DFT results

Cu₂Ni₃Sn₂ [C2/m, No. 12], pressure: 6 GPa; SevenNet-l3i5 (machine-learned potential); V/N: 15.2 A^3/atom
Li2Ti3NbO8 [P4332]; HSE06; computed E_gap: 0.00 eV
CuLi₂IrH₆ [P3̄m1, No. 164], lattice parameters set to NaLi₂IrH₆ values; DSH; computed direct gap E_g,dir: 5.161 eV
K3CeAs2S8 [P21/c]; MVS; computed E_gap: 0.46 eV
Rb₃KCu₂Sb₂ [Pm, No. 6]; HSE06; computed E_gap: 1.74 eV
C8H5ClN4 [P-1]; LDA; reciprocal of the direction-averaged inverse hole effective mass: 2.080 m_0
Cr₇Ge [Pm3̄, No. 200], ε_biax = -1% in the (111) plane; r2SCAN; a-axis lattice constant: 4.521 Å; theoretical density: 7.848 g/cm3; largest Cr–ligand distance in the first coordination shell: 2.799 Å; lattice strain Δd/d_0 of the (111) planes: 1.082 %
Mg₂AlO₄ [I4/mmm, No. 139]; PBEsol; ΔE_f: -2.37 eV per atom
Ca₂HfTiO₆ [I4/m, No. 87]; PBEsol (remark: doubtful); reciprocal of the direction-averaged inverse hole effective mass: 0.708 m_0
Mn₂Ir₂Co₂GaSi [P4̄m2, No. 115], ε_biax = +0.75% in the (001) plane; HISS; magnetic moment per atom: 1.29 μB/atom
AuScO₂ [R3̄m, No. 166]; HSE06; computed E_gap: 2.95 eV
YNbSe₄ [C2/c, No. 15], ε_biax = +0.75% in the (100) plane; r2SCAN; elastic strain energy: 0.891 meV per atom; mean in-plane stress (negative in compression): 0.861 GPa
SrRhIrGe2 [I-4m2], +1.5% biaxial strain in the (110) plane, other dimensions held; vdW-DF-cx; electronic DOS in a window of about ±0.2 eV centered on the Fermi energy: 0.284 states/eV per atom; elastic strain energy: 6.526 meV per atom; mean in-plane stress (negative in compression): 3.457 GPa
MgSnSe₂ [P4/mmm, No. 123], lattice parameters set to MgPbSe₂ values; LDA; computed E_gap: 0.00 eV
η2-AlCu [C2/m, No. 12], ε_biax = +1.5% in the (001) plane; r2SCAN; V/N: 14.0 A^3/atom [observed: unstrained AlCu (C2/m): volume = 14.03 Å³/atom (diffraction)]
Li₂IrBr₂Cl₄ [P1̄, No. 2]; r2SCAN-L; electronic DOS in a window of about ±0.2 eV centered on the Fermi energy: 0.808 states/eV per atom
wurtzite BeTe [P63mc]; PET-MAD-S 1.6 (machine-learned potential); V/N: 22.7 A^3/atom
La₄PtO₈ [Cmmm, No. 65]; PBEsol; V/N: 14.1 A^3/atom
Pt₆Mn₅Fe [C2/m, No. 12]; PBEsol (remark: doubtful); magnetic moment per atom: 1.18 μB/atom
ZnAuSb [P6₃mc, No. 186], ε_biax = -3% in the (0001) plane; rMS-RPBEl; electronic DOS in a window of about ±0.2 eV centered on the Fermi energy: 0.424 states/eV per atom
Pb₅MgSe₃S₃ [P4/mmm, No. 123]; PET-MAD-S 1.6 (machine-learned potential); V/N: 27.0 A^3/atom
Hf₄Fe₄Au₂Rh₂AlIn₃ [Fmm2, No. 42]; PBEsol (remark: doubtful); magnetic moment per atom: 0.03 μB/atom
Cu₃Bi [I4/mmm, No. 139]; r2SCAN; V/N: 15.7 A^3/atom
Ag₂CdSnSe₂Te₂ [Aem2, No. 39]; r2SCAN; theoretical density: 5.746 g/cm3; average distance from each atom to its closest neighbor: 2.659 Å; a-axis lattice constant: 8.905 Å; b lattice parameter: 9.032 Å; c: 12.36 Å
BaAgAlF6 [P312], at 1.5 GPa; PBEsol (remark: doubtful); reciprocal of the direction-averaged inverse hole effective mass: 7.629 m_0
MgNbCu₂ [Fm3̄m, No. 225]; PET-OMat-S (machine-learned potential); G_VRH: 48.43 GPa; Hill Young's modulus E_H: 128.0 GPa; stiffness matrix element C11: 154.3 GPa; stiffness matrix element C12: 101.9 GPa; stiffness matrix element C44: 72.98 GPa; Voigt-Reuss-Hill Poisson ratio ν_VRH: 0.321
Co₈Pt₃ [C2/m, No. 12]; EAM (force field); G_VRH: 54.29 GPa; Hill Young's modulus E_H: 149.3 GPa; Voigt-Reuss-Hill Poisson ratio ν_VRH: 0.375; aggregate compressional wave velocity V_P: 4.506 km s⁻¹; transverse sound velocity v_t of the polycrystalline aggregate: 2.017 km s⁻¹; Θ_D (elastic): 296.3 K
P₂S₂Se [Immm, No. 71]; LDA; V/N: 18.1 A^3/atom
SrPtP₆ [C2/m, No. 12]; PBEsol; ΔE_f: -0.47 eV per atom
HfZr₃SnO₁₀ [R3m, No. 160]; SCAN; reciprocal of the direction-averaged inverse hole effective mass: 0.879 m_0
ZnPb₄S₃Se₂ [I4/mmm, No. 139]; r2SCAN (remark: doubtful); reciprocal of the direction-averaged inverse hole effective mass: 0.404 m_0
SrCu₂O₂ [I4₁/amd, No. 141]; evGW0@r2SCAN; computed E_gap: 2.69 eV [observed: band gap = 3.2 eV (p-type)]